Calculated properties

- CO2 [Pa-3]: SCAN+rVV10 volume per atom 12.9 Å^3/atom [experiment: volume = 14.82 Å³/atom (150 K, diffraction)]
- Hf2CoMg [F-43m]: DFT (PBEsol) enthalpy of formation 0.30 eV/atom
- high-temperature La2WO6, -2.25% biaxial strain parallel to (001), zero out-of-plane strain: DFT (r2SCAN) (remark: doubtful) hole effective mass m_h* harmonically averaged over directions 2.439 m_e
- BaPbAg2Te2F2 [P4mm]: DFT (PBEsol) CBM effective mass 1.85 m_e
- AgF2H [R-3m], (0001) in-plane biaxial strain of +1%: rSCAN (remark: doubtful) hole effective mass m_h* harmonically averaged over directions 5.445 m_e
- InAl2P2Sb [Cm]: r2SCAN+SOC enthalpy of formation -0.46 eV/atom
- Ta8Li [I4/mmm]: PET-OMAD-S (machine-learned potential) bulk modulus K 164 GPa
- In3GeBi [P2_1/m]: DFT (PBEsol) lowest Γ-point phonon frequency excluding acoustic modes (imaginary reported as negative) 24.74 1/cm